zinc-blende gallium mononitride, (001) plane strained biaxially by -1.2% / PBE / theoretical band-gap energy: 1.81 eV [experiment: unstrained GaN (zincblende, F-43m): band gap 3.28 eV (0 K)]
In2AgF3 [P-3m1], on the lattice of Li2AgF3 / PBEsol / theoretical band-gap energy: 0.00 eV
HfPtSe4 [#164], (0001) plane strained biaxially by -0.75% / rev-vdW-DF2 / theoretical band-gap energy: 0.00 eV
MoSnS4, two-dimensional (2D) nanosheet, cell parameters taken from ZrSnS4 / HSE06 / theoretical band-gap energy: 0.00 eV
cubic perovskite caesium cadmium fluoride, ε_[001] = +3.6%, uniaxial / PBE+D3 / theoretical band-gap energy: 3.22 eV
EuSi3 [#123] / LDA / theoretical band-gap energy: 0.00 eV
La2ScGaO6 [#225], at 10 GPa / PBEsol / theoretical band-gap energy: 3.02 eV
alpha-anhydrous magnesium sulfate, -1.5% (001) biaxial strain, out-of-plane dimension fixed / rev-vdW-DF2 / theoretical band-gap energy: 5.95 eV
diniobium pentoxide (Nb2O5) [#65] / PW91 / theoretical band-gap energy: 1.51 eV [experiment: Nb2O5 (amorphous): band gap 3.4 eV]
PdIr [R-3m], -2.4% biaxial strain in the (0001) plane / PW91 / theoretical band-gap energy: 0.00 eV
MgZn5O6 [#8], +1.6% (001) biaxial strain, out-of-plane dimension fixed / HSE06@PBE / theoretical band-gap energy: 2.70 eV
CsHgAs3O6 [#146] / TPSS / theoretical band-gap energy: 1.69 eV
cadmium difluoride (CdF2) [#136], (001) plane strained biaxially by +2.4% / PBE / theoretical band-gap energy: 2.91 eV [experiment: unstrained CdF2 (Fm-3m): band gap 8.0 eV (approximate value)]
ordered CsAg2Cl2I0.5Br0.5 [#6], ε_[001] = -1.6%, uniaxial / PBEsol / theoretical band-gap energy: 2.06 eV
Sn3PtTe8 [#164] / HSEsol / theoretical band-gap energy: 0.00 eV
CdMnTe2 [#164], ε_[0001] = -3%, uniaxial / LDA / theoretical band-gap energy: 0.00 eV [experiment: unstrained CdMnTe2 (alloy, F-43m): band gap 2.2 eV (293 K, optical absorption edge)]